crystal, method, bulk elastic modulus [GPa], expt.
calcite-type magnesium carbonate, "LDA, Reuss's bound, as under hydrostatic pressure", 121, "bulk modulus 107 GPa (calcite structure, powder, 300 K, high-pressure energy-dispersive XRD)"